DFT-PBEsol run on PbBiFeTiO6 in Imm2 finished: net magnetic moment μ = 0.50 μ_B/atom
rSCAN run on CoFe in Pm-3m finished: net magnetic moment μ = 2.41 μ_B/atom; vs observed: saturation moment per atom = 2.42 μB (ordered alloy)
DFT (r2SCAN) run on HfNbTi2O8 in Cmmm finished: net magnetic moment μ = 0.08 μ_B/atom
DFT (LDA) run on CoPt2Fe in P4/mmm finished: net magnetic moment μ = 1.36 μ_B/atom
HSEsol run on LiP2VSe6 in C2 finished: net magnetic moment μ = 0.20 μ_B/atom
vdW-DF-cx run on L12 MnPd3 in Pm-3m finished: net magnetic moment μ = 1.12 μ_B/atom
r²SCAN+rVV10 run on VMoS3Se in P3m1, same cell size and shape as NbMoS3Se finished: net magnetic moment μ = 0.16 μ_B/atom
DFT-PBEsol run on Ba2LiOsO6 in Fm-3m, +1.5% (111) biaxial strain, out-of-plane dimension fixed (remark: doubtful: the smearing may have much effect on the result) finished: net magnetic moment μ = 0.00 μ_B/atom
WC run on alpha-Fe, +1.5% biaxial strain parallel to (111) finished: net magnetic moment μ = 2.09 μ_B/atom; vs observed: unstrained Fe (Im-3m): saturation moment per atom = 2.22 μB (from saturation magnetisation)
LAK run on W2CoAl5 in P4/mmm, +1.5% uniaxial strain along [100] finished: net magnetic moment μ = 0.25 μ_B/atom
DFT-PBEsol run on FePt in Imm2, strained +1.8% in shear between [100] and [010] finished: net magnetic moment μ = 1.58 μ_B/atom; vs observed: unstrained FePt (P4/mmm): saturation moment per atom = 1.7 μB (magnetization)
PBE+U run on ScCoF5 in Cmcm finished: net magnetic moment μ = 0.00 μ_B/atom
DFT-PBEsol run on TaCo in Pm-3m (remark: not the ground state) finished: net magnetic moment μ = 0.79 μ_B/atom
DFT (LDA) run on Fe2RuPd in Pmmm finished: net magnetic moment μ = 0.97 μ_B/atom
PBE+D3(BJ) run on Mo3ReS4Se4 in P3m1, -2.25% biaxial strain parallel to (0001) finished: net magnetic moment μ = 0.00 μ_B/atom
DFT-PBE run on Mn4FeNi5 in P4/mmm finished: net magnetic moment μ = 2.12 μ_B/atom
DFT (LDA) run on Co2Pd in P-3m1, +1.5% biaxial strain in the (0001) plane, other dimensions held finished: net magnetic moment μ = 1.22 μ_B/atom
DFT (LDA) run on FeTe2 in P63/mmc finished: net magnetic moment μ = 0.56 μ_B/atom
DFT-PBEsol run on Cr3FeO6 in R3 finished: net magnetic moment μ = 0.20 μ_B/atom
DFT-PBEsol run on W3CrN4 in P3m1 finished: net magnetic moment μ = 0.24 μ_B/atom
DFT (LDA) run on Mn2AsPTe6, sheet finished: net magnetic moment μ = 0.39 μ_B/atom
hybrid DFT (HSE06) run on Co2TiWO8 in Amm2 (remark: not the ground state) finished: net magnetic moment μ = 0.67 μ_B/atom
PBE+D3(BJ) run on VPtSe4 in C2/m, -1.6% biaxial strain parallel to (100) finished: net magnetic moment μ = 0.20 μ_B/atom
DFT-PBEsol run on IrCo5 in C2/m, +1% uniaxial strain along [100] finished: net magnetic moment μ = 1.35 μ_B/atom